Relaxed structures from a DFT study of interstitial B in CdTe (F-43m)

They can include metastable forms and reference structures, such as a clean host or a free molecule. Learned potentials proposed many of the starting structures, and made any amorphous part.

A periodic cell (BCd27Te27, charge +3), relaxed in r2SCAN+rVV10:
55
Lattice="9.7754 0 -9.7754 0 9.7754 -9.7754 9.7754 9.7754 0" pbc="T T T"
Te 14.719 14.587 -18.011
Te 11.465 11.411 -17.907
Te 17.89 17.859 -17.892
Cd 16.262 13.035 -16.268
Te 11.417 8.093 -14.677
Te 14.693 11.313 -14.705
Te 18.01 14.579 -14.729
Te 8.19 11.428 -14.568
Te 14.455 17.553 -14.457
Te 11.746 14.87 -14.434
B 13.506 15.814 -13.51
Cd 6.919 6.52 -13.038
Cd 9.832 9.688 -13.045
Cd 12.99 12.633 -12.997
Te 14.431 14.862 -11.757
Te 17.9 11.415 -11.471
Te 11.429 4.842 -11.434
Te 14.671 8.096 -11.427
Te 4.924 11.366 -11.442
Te 8.182 14.639 -11.429
Te 8.18 8.207 -11.316
Te 11.307 11.314 -11.307
Te 11.294 18.039 -11.29
Cd 9.864 6.506 -9.858
Cd 13.059 9.698 -9.829
Cd 9.665 0.098 -9.672
Cd 3.154 6.634 -9.731
Cd 6.494 9.829 -9.718
Cd 9.728 13.055 -9.723
Cd 6.775 3.072 -9.551
Te 4.898 8.125 -8.168
Te 11.319 8.216 -8.186
Te 14.587 11.421 -8.182
Te 11.436 14.634 -8.183
Te 8.16 5.01 -8.136
Te 8.119 11.422 -8.115
Cd 13.039 6.533 -6.916
Cd 6.8 0.317 -6.779
Cd 9.584 3.079 -6.739
Cd 3.247 3.315 -6.48
Cd 0.065 6.492 -6.543
Cd 6.459 6.568 -6.456
Cd 3.254 9.707 -6.519
Cd 9.727 9.83 -6.487
Te 4.89 4.883 -4.889
Te 8.168 8.127 -4.898
Te 11.454 11.362 -4.923
Cd 0.081 3.226 -3.29
Cd 3.263 6.497 -3.267
Cd 6.514 9.712 -3.262
Cd 6.479 3.321 -3.235
Cd 3.161 0.045 -3.15
Cd 9.729 6.639 -3.146
Cd 3.284 3.231 -0.077
Cd 6.536 6.499 -0.064

A periodic cell (BCd27Te27, charge +1), relaxed in r2SCAN+rVV10 with forces of up to 0.13 eV/Å left:
55
Lattice="9.7754 0 -9.7754 0 9.7754 -9.7754 9.7754 9.7754 0" pbc="T T T"
Cd 18.614 18.434 -18.679
Te 11.25 11.232 -18.365
Te 14.417 14.406 -17.914
Te 17.035 17.13 -17.084
Cd 19.5 16.046 -16.052
Te 11.363 8.159 -14.779
Te 8.163 11.392 -14.764
Te 14.61 11.274 -14.673
Te 11.3 14.594 -14.677
Te 17.831 14.398 -14.468
Te 14.425 17.817 -14.474
Cd 9.771 9.783 -13.088
Cd 13.043 13.032 -13.091
Cd 16.235 16.22 -12.982
Te 11.472 4.996 -11.533
Te 8.137 8.135 -11.489
Te 11.385 11.404 -11.455
Te 5.045 11.507 -11.531
Te 14.724 8.172 -11.424
Te 8.188 14.797 -11.397
Te 11.353 18.312 -11.392
Te 18.316 11.237 -11.303
Te 14.618 14.587 -11.336
Cd 9.833 6.589 -9.87
Cd 6.586 9.84 -9.864
Cd 6.668 3.198 -9.805
Cd 16.021 6.297 -9.783
Cd 3.224 6.671 -9.843
Cd 13.027 9.797 -9.835
Cd 9.787 13.067 -9.829
Te 8.2 4.938 -8.245
Te 11.443 8.148 -8.187
Te 4.942 8.202 -8.245
Te 14.713 11.39 -8.221
Te 8.161 11.45 -8.194
Te 11.347 14.795 -8.231
Cd 9.765 3.201 -6.705
Cd 3.335 3.413 -6.711
Cd 3.184 9.78 -6.707
Cd 6.57 6.586 -6.6
Cd 9.841 9.85 -6.607
Cd 12.954 6.449 -6.522
Cd 6.445 12.958 -6.518
Cd 6.212 0.054 -6.263
Te 11.502 11.517 -5.076
Te 4.947 4.952 -4.991
Te 8.209 8.21 -4.98
Cd 6.662 3.409 -3.369
Cd 3.339 6.635 -3.387
Cd 3.273 0.238 -3.304
Cd 0.176 3.197 -3.254
Cd 9.813 6.673 -3.265
Cd 6.659 9.793 -3.238
B 0.287 0.163 -0.338
Cd 3.194 3.191 -0.241

A periodic cell (BCd27Te27, charge -1), relaxed in r2SCAN+rVV10 with forces of up to 0.10 eV/Å left:
55
Lattice="9.7754 0 -9.7754 0 9.7754 -9.7754 9.7754 9.7754 0" pbc="T T T"
Cd 10.026 10.17 -19.29
Te 14.911 14.84 -17.97
Te 18.064 18.049 -17.908
B 11.491 10.867 -17.815
Te 11.986 12.898 -17.354
Cd 16.18 12.948 -16.281
Cd 13.062 16.203 -16.26
Cd 19.494 16.29 -16.253
Cd 16.301 19.516 -16.3
Te 14.522 11.219 -14.799
Te 17.861 14.586 -14.691
Te 11.392 8.044 -14.592
Te 8.171 11.355 -14.64
Te 14.675 17.893 -14.649
Te 11.349 14.834 -14.418
Cd 16.242 9.885 -13.08
Cd 13.041 12.95 -13.142
Cd 9.822 9.736 -12.989
Cd 6.572 13.006 -12.995
Cd 16.302 16.253 -13.018
Cd 13.026 19.52 -13.022
Cd 9.769 16.486 -12.831
Te 11.355 4.906 -11.535
Te 14.626 14.591 -11.457
Te 8.157 8.101 -11.384
Te 14.711 8.159 -11.408
Te 17.946 11.33 -11.375
Te 4.92 11.361 -11.391
Te 11.424 11.387 -11.375
Te 8.177 14.662 -11.377
Te 11.417 18.054 -11.259
Cd 9.804 6.455 -9.751
Cd 13.042 9.733 -9.758
Cd 16.265 12.975 -9.841
Cd 13.068 16.298 -9.822
Cd 6.722 16.482 -9.784
Cd 6.553 9.743 -9.724
Cd 9.811 13.05 -9.737
Te 8.021 4.908 -8.197
Te 4.947 8.058 -8.149
Te 11.429 8.072 -8.121
Te 8.174 11.389 -8.121
Te 14.654 11.38 -8.129
Te 11.419 14.698 -8.127
Cd 2.968 9.569 -6.786
Cd 3.262 3.281 -6.512
Cd 6.524 6.534 -6.453
Cd 9.792 9.733 -6.506
Cd 9.528 3.561 -6.297
Te 4.928 4.839 -4.851
Te 11.421 11.382 -4.896
Te 8.139 8.162 -4.839
Cd 3.33 6.53 -3.252
Cd 9.707 12.97 -3.283
Cd 3.497 3.577 -0.258

A periodic cell (BCd27Te27, atomic moments summing to 0.6 μB), relaxed in r2SCAN+rVV10 with forces of up to 0.10 eV/Å left:
55
Lattice="9.7754 0 -9.7754 0 9.7754 -9.7754 9.7754 9.7754 0" pbc="T T T"
Te 11.401 11.313 -17.932
Te 14.692 14.628 -17.88
Te 17.942 17.789 -17.948
Cd 13.227 16.275 -16.092
Te 11.404 8.058 -14.666
Te 14.65 11.339 -14.67
Te 8.34 11.493 -14.688
Te 17.924 14.533 -14.717
B 14.655 17.178 -14.66
Te 11.443 14.623 -14.634
Te 5.312 9.391 -14.266
Cd 16.054 16.055 -13.259
Cd 9.736 16.202 -13.063
Cd 9.691 9.627 -13.034
Cd 6.52 12.937 -13.033
Cd 12.967 12.91 -13.013
Cd 19.506 12.996 -13.004
Te 8.019 7.929 -11.53
Te 11.365 4.834 -11.391
Te 14.646 8.051 -11.433
Te 11.349 11.237 -11.41
Te 17.924 11.288 -11.405
Te 14.605 14.525 -11.392
Te 8.145 14.563 -11.403
Te 11.398 17.782 -11.401
Te 4.867 11.485 -11.217
Cd 6.517 9.626 -9.853
Cd 9.751 6.557 -9.8
Cd 12.982 9.628 -9.773
Cd 9.765 12.918 -9.78
Cd 16.328 12.994 -9.819
Cd 6.487 16.207 -9.813
Cd 9.793 19.451 -9.781
Cd 12.976 3.331 -9.656
Cd 13.05 16.189 -9.737
Te 14.617 11.371 -8.258
Te 8.16 4.835 -8.184
Te 8.135 11.24 -8.195
Te 11.477 7.97 -8.07
Te 4.884 8.055 -8.142
Te 11.39 14.543 -8.15
Cd 6.86 0.305 -6.856
Cd 9.903 3.329 -6.584
Cd 9.777 9.631 -6.566
Cd 6.532 12.913 -6.577
Cd 6.51 6.412 -6.53
Cd 3.26 9.708 -6.513
Cd 13.043 12.944 -6.507
Cd 9.803 16.195 -6.497
Te 4.887 4.775 -4.887
Te 8.119 8.051 -4.903
Te 11.295 11.371 -4.932
Cd 3.242 6.413 -3.265
Cd 6.497 9.707 -3.278
Cd 2.947 0.286 -2.944

A periodic cell (BCd27Te27, charge +2, atomic moments summing to 0.6 μB), relaxed in r2SCAN+rVV10:
55
Lattice="9.7754 0 -9.7754 0 9.7754 -9.7754 9.7754 9.7754 0" pbc="T T T"
Cd 18.72 18.576 -18.783
Te 11.245 11.246 -18.335
Te 14.437 14.431 -17.865
Te 17.175 17.193 -17.229
Te 11.365 8.158 -14.76
Te 8.148 11.367 -14.753
Te 14.605 11.292 -14.66
Te 11.299 14.595 -14.659
Te 17.819 14.432 -14.49
Te 14.442 17.811 -14.489
Cd 9.768 9.783 -13.073
Cd 13.021 13.022 -13.071
Cd 16.235 16.235 -12.969
Te 11.462 4.978 -11.51
Te 8.139 8.133 -11.482
Te 5.01 11.481 -11.507
Te 14.711 8.163 -11.415
Te 11.381 11.393 -11.444
Te 8.171 14.756 -11.402
Te 11.32 18.29 -11.365
Te 18.289 11.25 -11.305
Te 14.608 14.594 -11.349
Cd 9.828 6.594 -9.865
Cd 6.592 9.83 -9.863
Cd 6.609 3.241 -9.759
Cd 3.253 6.628 -9.787
Cd 13.019 9.793 -9.829
Cd 9.782 13.049 -9.832
Te 8.195 4.947 -8.24
Te 11.438 8.145 -8.188
Te 4.949 8.201 -8.236
Te 8.155 11.443 -8.197
Te 14.708 11.367 -8.209
Te 11.357 14.748 -8.223
Cd 3.337 3.379 -6.686
Cd 3.219 9.746 -6.667
Cd 9.709 3.239 -6.648
Cd 6.554 6.566 -6.591
Cd 9.825 9.834 -6.629
Cd 12.923 6.466 -6.505
Cd 6.464 12.932 -6.51
Cd 16.004 9.797 -6.28
Cd 9.775 16.034 -6.277
Te 11.473 11.482 -5.059
Te 4.931 4.933 -4.978
Te 8.196 8.204 -4.995
Cd 6.636 3.38 -3.37
Cd 3.336 6.624 -3.379
Cd 3.287 0.227 -3.326
Cd 0.181 3.243 -3.295
Cd 9.751 6.635 -3.291
Cd 6.621 9.751 -3.27
B 0.409 0.351 -0.466
Cd 3.239 3.24 -0.22
Cd 6.221 6.261 -0.043

A periodic cell (BCd27Te27, atomic moments summing to 0.6 μB), relaxed in r2SCAN+rVV10:
55
Lattice="9.7754 0 -9.7754 0 9.7754 -9.7754 9.7754 9.7754 0" pbc="T T T"
Cd 9.771 9.768 -19.517
Te 11.394 11.387 -17.889
Te 17.89 17.897 -17.918
Te 14.539 14.726 -17.752
Cd 19.515 16.297 -16.265
Cd 16.264 19.495 -16.273
Cd 13.025 9.78 -16.246
Cd 9.76 12.964 -16.233
Te 14.673 11.423 -14.673
Te 17.878 14.637 -14.673
Te 11.388 8.124 -14.64
Te 8.072 11.368 -14.63
Te 14.628 17.917 -14.603
Te 11.28 14.569 -14.505
Cd 13.016 6.516 -12.994
Cd 3.248 9.796 -12.956
Cd 9.751 9.751 -13.031
Cd 6.466 13.002 -12.965
Cd 13.087 13.048 -13.018
Cd 16.262 16.263 -13.026
Cd 9.673 16.233 -12.877
Te 11.367 4.726 -11.523
Te 14.797 8.178 -11.547
Te 11.302 11.499 -11.456
Te 8.066 8.169 -11.403
Te 17.935 11.421 -11.356
Te 11.382 17.889 -11.367
Te 4.852 11.397 -11.298
Te 8.027 14.611 -11.267
Te 14.672 14.643 -11.341
Cd 13.317 10.158 -10.129
Cd 9.614 6.349 -9.97
Cd 6.59 3.315 -9.703
Cd 13.022 3.334 -9.695
Cd 3.243 6.517 -9.732
Cd 16.148 6.518 -9.685
Cd 6.512 9.813 -9.669
Cd 9.7 13.016 -9.66
Te 12.045 7.716 -9.266
Te 4.87 8.124 -8.094
Te 14.7 11.444 -8.101
Te 11.379 14.653 -8.111
Te 8.186 4.925 -8.041
Te 8.225 11.277 -8.009
B 11.262 8.025 -7.35
Cd 6.511 13.033 -6.602
Cd 3.218 3.267 -6.475
Cd 9.891 9.512 -6.462
Cd 6.48 6.54 -6.423
Cd 12.736 6.624 -6.254
Te 11.413 11.322 -4.908
Te 4.863 4.849 -4.841
Te 8.137 8.088 -4.793
Cd 9.733 12.936 -3.373
Cd 6.614 9.867 -3.322

A periodic cell (BCd27Te27, atomic moments summing to 0.6 μB), relaxed in r2SCAN+rVV10:
55
Lattice="9.7754 0 -9.7754 0 9.7754 -9.7754 9.7754 9.7754 0" pbc="T T T"
Te 11.476 11.344 -17.987
Te 14.683 14.671 -17.912
Te 17.97 17.86 -17.95
Cd 13.087 16.33 -16.27
Cd 9.828 6.551 -16.219
Cd 13.015 9.757 -16.218
Te 14.682 11.411 -14.677
Te 11.422 14.681 -14.678
Te 17.935 14.663 -14.651
Te 11.332 8.23 -14.563
Te 14.7 17.945 -14.625
B 8.128 11.339 -13.935
Cd 9.786 3.265 -13.019
Cd 6.557 6.517 -12.996
Cd 9.577 9.941 -13.046
Cd 13.044 13.029 -13.048
Cd 6.728 12.777 -12.763
Te 14.652 8.108 -11.452
Te 11.439 4.89 -11.434
Te 8.122 8.178 -11.389
Te 11.376 11.431 -11.445
Te 17.898 11.411 -11.412
Te 8.214 14.687 -11.359
Te 14.63 14.684 -11.419
Te 11.401 17.901 -11.406
Te 4.856 11.313 -11.297
Cd 9.859 6.627 -9.894
Cd 12.931 9.71 -9.911
Cd 13.063 3.299 -9.785
Cd 19.527 9.791 -9.81
Cd 16.247 13.043 -9.786
Cd 3.25 6.534 -9.741
Cd 6.504 9.708 -9.662
Cd 9.86 13.072 -9.725
Te 8.13 5.063 -8.345
Te 14.479 11.38 -8.304
Te 8.171 11.41 -8.156
Te 11.423 8.134 -8.13
Te 11.456 14.671 -8.053
Te 4.866 8.081 -8.038
Cd 10.065 3.569 -6.923
Cd 16.096 9.603 -6.791
Cd 9.79 9.794 -6.521
Cd 6.555 13.046 -6.522
Cd 3.353 3.288 -6.44
Cd 6.498 6.419 -6.439
Te 7.633 2.282 -6.048
Te 8.137 8.144 -4.918
Te 11.413 11.406 -4.885
Te 4.997 4.768 -4.708
Cd 3.267 6.502 -3.363
Cd 9.763 6.548 -3.288
Cd 6.513 9.771 -3.266
Cd 3.237 0.023 -3.241
Cd 6.506 6.523 -0.029

A periodic cell (BCd27Te27, charge -1), relaxed in r2SCAN+rVV10 with forces of up to 0.11 eV/Å left:
55
Lattice="9.7754 0 -9.7754 0 9.7754 -9.7754 9.7754 9.7754 0" pbc="T T T"
Te 14.822 14.883 -17.976
Te 17.959 18.043 -17.936
B 10.669 11.366 -17.846
Te 12.626 12.118 -17.41
Cd 16.212 13.059 -16.299
Cd 19.462 16.313 -16.344
Te 11.131 14.439 -14.872
Te 11.336 8.209 -14.746
Te 17.904 14.654 -14.672
Te 14.525 17.798 -14.718
Te 7.878 11.333 -14.547
Te 14.806 11.35 -14.504
Cd 12.92 13.055 -13.208
Cd 9.824 16.179 -13.16
Cd 12.954 6.612 -13.079
Cd 9.696 9.808 -13.054
Cd 16.222 16.277 -13.056
Cd 19.511 13.021 -13.026
Cd 16.453 9.808 -12.877
Te 4.883 11.31 -11.54
Te 14.572 14.591 -11.489
Te 11.312 17.877 -11.469
Te 11.393 4.91 -11.437
Te 8.12 8.091 -11.434
Te 14.629 8.179 -11.441
Te 11.355 11.411 -11.45
Te 8.107 14.707 -11.439
Te 18.048 11.402 -11.271
Cd 12.954 16.252 -9.888
Cd 16.409 6.717 -9.827
Cd 6.495 9.767 -9.817
Cd 12.989 9.804 -9.803
Cd 9.705 13.043 -9.822
Cd 16.274 13.058 -9.834
Cd 9.732 6.487 -9.748
Cd 0.375 9.883 -9.589
Te 4.85 8.066 -8.26
Te 11.368 8.139 -8.166
Te 8.077 11.407 -8.174
Te 14.635 11.403 -8.173
Te 11.339 14.659 -8.18
Te 8.01 4.944 -8.139
Cd 9.307 2.788 -6.835
Cd 12.986 13.037 -6.568
Cd 12.866 6.355 -6.535
Cd 6.455 6.592 -6.491
Cd 16.174 9.691 -6.515
Cd 9.712 9.775 -6.548
Cd 3.462 9.662 -6.448
Te 4.782 4.93 -4.921
Te 8.136 8.141 -4.867
Te 11.356 11.404 -4.93
Cd 6.412 3.368 -3.25
Cd 12.941 9.705 -3.33
Cd 3.596 3.48 -0.288

A periodic cell (BCd27Te27, charge -1), relaxed in r2SCAN+rVV10 with forces of up to 0.17 eV/Å left:
55
Lattice="9.7754 0 -9.7754 0 9.7754 -9.7754 9.7754 9.7754 0" pbc="T T T"
Cd 10.036 10.077 -19.265
Te 14.939 14.715 -18
B 11.397 11.177 -17.925
Te 18.033 17.993 -17.933
Cd 12.758 10.075 -16.585
Cd 12.957 15.942 -16.353
Cd 9.764 6.52 -16.269
Cd 16.224 19.398 -16.312
Te 11.425 8.225 -14.778
Te 14.588 11.342 -14.739
Te 17.938 14.591 -14.674
Te 14.589 17.715 -14.73
Te 8.084 11.214 -14.607
Te 11.302 14.705 -14.387
Cd 13.012 19.4 -13.091
Cd 9.797 9.624 -12.971
Cd 16.286 9.898 -13.038
Cd 13.037 12.942 -13.02
Cd 6.521 12.974 -13.032
Cd 16.288 16.226 -13.039
Te 11.493 4.934 -11.681
Te 14.709 8.136 -11.451
Te 4.945 11.219 -11.463
Te 11.396 11.305 -11.371
Te 8.146 14.594 -11.402
Te 14.644 14.593 -11.394
Te 8.204 7.94 -11.348
Te 17.979 11.348 -11.339
Te 11.385 18.002 -11.282
Cd 3.278 6.523 -9.79
Cd 6.584 9.626 -9.755
Cd 13.018 9.643 -9.761
Cd 16.273 12.948 -9.78
Cd 9.798 12.998 -9.752
Cd 9.837 6.178 -9.716
Te 11.401 3.532 -8.155
Te 8.182 11.305 -8.152
Te 7.869 4.939 -8.062
Te 11.399 7.949 -8.149
Te 4.781 8.219 -8.128
Te 14.627 11.305 -8.142
Te 11.407 14.646 -8.144
Cd 6.34 6.65 -6.466
Cd 9.791 9.644 -6.528
Cd 6.539 12.941 -6.507
Cd 13.018 12.993 -6.534
Cd 9.371 3.518 -6.128
Te 4.887 4.813 -4.89
Te 11.413 11.305 -4.921
Te 8.099 8.137 -4.838
Cd 3.307 6.651 -3.439
Cd 9.773 12.939 -3.27
Cd 9.728 6.655 -3.072
Cd 3.673 3.543 -0.403
Cd 6.696 6.652 -0.046

A periodic cell (BCd27Te27, atomic moments summing to 0.6 μB), relaxed in r2SCAN+rVV10:
55
Lattice="9.7754 0 -9.7754 0 9.7754 -9.7754 9.7754 9.7754 0" pbc="T T T"
Cd 9.758 9.765 -19.498
Cd 16.276 16.297 -19.527
Te 17.863 17.935 -17.881
Te 11.294 11.352 -17.773
Te 14.663 14.712 -17.844
Cd 9.749 6.536 -16.281
Cd 13.064 9.816 -16.254
Cd 16.274 13.04 -16.264
Cd 6.493 9.803 -16.211
Cd 13.042 16.364 -16.213
Cd 9.696 13.023 -16.145
Te 11.307 8.255 -14.686
Te 14.649 11.434 -14.6
Te 11.381 14.691 -14.628
Te 17.848 14.723 -14.646
Te 8.068 11.396 -14.514
Te 14.659 17.954 -14.549
Cd 16.317 9.86 -12.968
Cd 13.002 13.089 -12.986
Cd 6.531 6.596 -12.904
Cd 9.708 9.779 -12.893
Cd 3.259 9.859 -12.942
Te 14.673 8.204 -11.357
Te 11.379 11.439 -11.359
Te 8.114 14.679 -11.389
Te 14.639 14.686 -11.351
Te 11.379 17.938 -11.372
Te 17.937 11.466 -11.316
Te 8.259 8.033 -11.233
Te 4.797 11.472 -11.233
B 11.34 4.792 -10.542
Cd 6.524 9.772 -9.834
Cd 6.478 3.316 -9.687
Cd 9.938 6.266 -9.679
Cd 3.227 6.551 -9.728
Cd 12.988 9.821 -9.726
Cd 9.731 13.07 -9.734
Cd 12.832 3.364 -9.499
Te 11.412 8.118 -8.14
Te 4.871 8.191 -8.144
Te 8.096 11.407 -8.143
Te 14.643 11.399 -8.095
Te 11.38 14.671 -8.107
Te 8.134 4.863 -8.049
Cd 6.582 6.625 -6.579
Cd 9.715 9.712 -6.604
Cd 3.233 3.277 -6.472
Te 5.011 4.928 -5.013
Te 11.374 11.259 -4.991
Te 8.121 8.192 -4.842
Cd 3.521 6.877 -3.584
Cd 9.598 12.87 -3.471
Cd 6.393 3.284 -3.16
Cd 9.748 6.554 -3.231
Te 2.241 4.45 -2.717

A periodic cell (BCd27Te27, charge -1), relaxed in r2SCAN+rVV10 with forces of up to 0.13 eV/Å left:
55
Lattice="9.7754 0 -9.7754 0 9.7754 -9.7754 9.7754 9.7754 0" pbc="T T T"
Te 11.372 11.397 -17.934
Te 14.563 14.668 -17.915
Te 17.906 17.887 -17.927
Cd 12.919 9.69 -16.281
Te 17.671 14.431 -14.847
Te 11.282 8.009 -14.706
Te 8.111 11.386 -14.692
Te 11.308 14.711 -14.695
Te 14.663 17.883 -14.656
Te 14.402 11.31 -14.518
Cd 9.698 9.691 -13.088
Cd 16.364 16.185 -13.138
Cd 12.982 6.493 -13.047
Cd 16.22 9.788 -13.021
Cd 6.505 13.017 -13.011
Cd 12.949 13.16 -13.026
Cd 3.421 9.76 -12.899
Te 11.317 4.82 -11.483
Te 11.444 11.29 -11.548
Te 8.05 8.121 -11.446
Te 14.655 8.058 -11.404
Te 17.884 11.399 -11.43
Te 8.172 14.655 -11.415
Te 14.65 14.698 -11.421
Te 11.382 17.939 -11.425
Te 4.986 11.398 -11.299
Cd 10.18 13.232 -10.059
Cd 9.694 6.485 -9.882
Cd 3.4 6.714 -9.812
Cd 13.032 9.752 -9.798
Cd 19.514 9.785 -9.785
Cd 16.239 13.031 -9.801
Cd 6.501 16.228 -9.734
Cd 6.858 9.945 -9.6
Te 8.087 4.885 -8.17
Te 11.373 8.062 -8.247
Te 4.942 8.281 -8.152
Te 14.618 11.39 -8.155
Te 11.605 14.873 -8.179
B 7.435 11.368 -8.063
Te 9.389 12.124 -7.641
Cd 6.09 12.531 -6.773
Cd 9.727 3.259 -6.551
Cd 6.434 6.543 -6.564
Cd 12.994 6.553 -6.523
Cd 16.254 9.75 -6.537
Cd 12.987 13.043 -6.5
Cd 9.637 16.107 -6.52
Cd 9.976 9.662 -6.439
Te 8.083 8.204 -4.954
Te 4.895 4.876 -4.882
Te 11.559 11.337 -4.721
Cd 9.677 13.036 -3.411
Cd 9.7 6.606 -3.289
Cd 3.229 3.274 -0.055

A periodic cell (BCd27Te27, charge -1), relaxed in r2SCAN+rVV10 with forces of up to 0.11 eV/Å left:
55
Lattice="9.7754 0 -9.7754 0 9.7754 -9.7754 9.7754 9.7754 0" pbc="T T T"
Te 11.496 11.404 -17.903
Te 14.809 14.68 -17.899
Te 18.028 17.926 -17.942
Cd 13.122 16.281 -16.273
Cd 16.418 13.095 -16.204
Cd 12.965 9.816 -16.106
Te 8.244 11.458 -14.751
Te 11.468 14.623 -14.698
Te 14.748 17.997 -14.746
Te 14.74 11.428 -14.64
Te 18.045 14.739 -14.596
Te 11.403 8.164 -14.54
Cd 3.313 9.785 -13.067
Cd 16.182 16.249 -13.115
Cd 9.882 16.304 -13.077
Cd 9.328 9.543 -13.017
Cd 12.902 12.862 -13.016
Te 11.722 4.708 -11.523
B 8.858 8.006 -11.532
Te 11.26 11.214 -11.49
Te 4.929 11.506 -11.536
Te 14.559 14.476 -11.479
Te 14.717 8.144 -11.435
Te 17.995 11.406 -11.4
Te 8.232 14.675 -11.433
Te 11.508 17.903 -11.416
Te 6.951 7.625 -10.621
Cd 10.293 6.806 -10.385
Cd 6.626 3.383 -9.765
Cd 3.368 6.485 -9.773
Cd 0.117 9.803 -9.795
Cd 13.044 9.82 -9.822
Cd 9.844 12.98 -9.838
Cd 6.609 16.336 -9.812
Cd 3.42 13.006 -9.687
Cd 6.165 10.064 -9.544
Te 8.413 5.02 -8.371
Te 11.529 8.095 -8.162
Te 14.731 11.429 -8.241
Te 11.43 14.625 -8.183
Te 8.173 11.414 -8.13
Te 4.744 8.145 -7.924
Cd 9.783 3.359 -6.656
Cd 6.699 6.478 -6.699
Cd 6.615 0.089 -6.606
Cd 9.823 9.7 -6.593
Cd 13.087 13.009 -6.565
Cd 0.153 6.573 -6.516
Te 5.012 4.882 -5.042
Te 11.434 11.361 -4.964
Te 8.194 8.11 -4.917
Cd 6.637 3.336 -3.363
Cd 3.412 6.498 -3.38
Cd 0.097 3.236 -3.256
Cd 6.602 9.782 -3.264

A periodic cell (BCd64Te64, charge +3), relaxed in r2SCAN+rVV10:
129
Lattice="-13.0339 0 13.0339 0 13.0339 13.0339 -13.0339 13.0339 0" pbc="T T T"
Cd -3.296 3.313 0.038
Cd -9.915 9.925 0.077
Cd -0.158 0.169 0.159
Cd -6.199 6.247 0.327
Cd -3.302 0.045 3.307
Cd -6.558 3.323 3.282
Cd -0.038 3.311 3.299
Cd -9.804 6.585 3.323
Cd -13.037 9.823 3.266
Cd -6.574 9.825 3.332
Cd -9.819 13.045 3.274
Te -4.905 4.934 4.914
Te -8.169 8.181 4.931
Te -11.425 11.427 4.91
Te -14.704 14.717 4.931
Cd -6.199 0.372 6.209
Cd -0.316 6.245 6.213
Cd -13.036 6.549 6.531
Cd -6.536 6.554 6.54
Cd -16.208 9.789 6.516
Cd -9.803 9.812 6.549
Cd -13.061 13.062 6.508
Cd -6.537 13.054 6.54
Cd -9.785 16.213 6.52
Cd -9.803 3.342 6.57
Cd -3.274 3.324 6.57
Cd -3.327 9.824 6.577
Te -8.166 4.943 8.169
Te -11.412 8.165 8.158
Te -4.926 8.181 8.171
Te -14.647 11.421 8.163
Te -8.155 11.422 8.158
Te -11.416 14.646 8.162
Te -17.921 14.716 8.238
Te -14.67 17.964 8.238
Cd -13.034 3.275 9.813
Cd -6.567 3.343 9.806
Cd -16.2 6.522 9.777
Cd -9.802 6.557 9.805
Cd -3.321 6.586 9.809
Cd -19.151 9.819 9.809
Cd -13.009 9.795 9.785
Cd -6.547 9.812 9.805
Cd -16.234 13.043 9.787
Cd -9.786 13.015 9.79
Cd -3.275 13.049 9.818
Cd -13.038 16.236 9.784
Cd -6.521 16.219 9.788
Cd -9.83 19.166 9.826
Cd -9.915 0.088 9.916
Cd -0.078 9.927 9.918
Te -11.418 4.912 11.421
Te -14.639 8.166 11.414
Te -8.153 8.164 11.416
Te -11.424 11.43 11.429
Te -4.907 11.429 11.426
Te -8.158 14.646 11.421
Te -21.19 14.687 11.409
Te -14.686 14.692 11.44
Te -17.928 17.947 11.422
Te -14.673 21.206 11.418
Te -17.869 11.522 11.516
Te -11.523 17.865 11.528
Cd -9.811 3.274 13.037
Cd -6.528 6.546 13.04
Cd -16.22 9.799 13.033
Cd -9.779 9.796 13.013
Cd -3.265 9.825 13.041
Cd -13.037 13.066 13.047
Cd -9.774 16.241 13.045
Cd -13.052 6.513 13.056
Cd -19.603 13.114 13.103
Cd -6.502 13.064 13.063
Cd -16.313 16.326 13.06
Cd -13.105 19.608 13.108
Te -11.409 8.167 14.643
Te -21.174 17.912 14.639
Te -17.902 21.19 14.647
Te -14.706 4.943 14.709
Te -17.927 8.261 14.697
Te -21.198 11.425 14.677
Te -8.159 11.426 14.65
Te -14.678 11.455 14.682
Te -24.458 14.732 14.725
Te -17.932 14.703 14.693
Te -11.434 14.699 14.693
Te -4.923 14.717 14.707
Te -14.697 17.945 14.7
Te -8.226 17.965 14.678
Te -11.414 21.204 14.675
Te -14.724 24.471 14.727
Cd -9.777 6.52 16.203
Cd -13.026 9.801 16.225
Cd -6.515 9.79 16.21
Cd -9.778 13.05 16.24
Cd -16.318 6.591 16.333
Cd -16.314 13.069 16.316
Cd -19.569 16.322 16.316
Cd -13.059 16.331 16.32
Cd -16.321 19.576 16.324
Te -21.137 21.142 17.848
Te -14.681 8.262 17.939
Te -17.936 11.438 17.94
Te -11.511 11.528 17.872
Te -21.182 14.653 17.907
Te -14.692 14.705 17.935
Te -8.227 14.717 17.93
Te -24.377 17.942 17.932
Te -17.945 17.946 17.946
Te -11.418 17.95 17.933
Te -14.643 21.19 17.904
Te -17.939 24.391 17.942
Cd -9.807 9.822 19.152
Cd -13.102 13.115 19.604
Cd -16.314 16.325 19.571
Cd -19.568 19.558 19.568
Te -17.846 21.141 21.137
Te -14.676 11.429 21.201
Te -17.908 14.658 21.184
Te -11.407 14.688 21.192
Te -21.153 17.856 21.151
Te -14.635 17.913 21.175
Te -24.114 21.428 21.421
Te -21.419 24.116 21.421
B -22.365 22.372 22.368
Te -21.42 21.425 24.115
Te -17.929 17.946 24.379
Te -14.723 14.734 24.458
Te -24.585 24.598 24.587
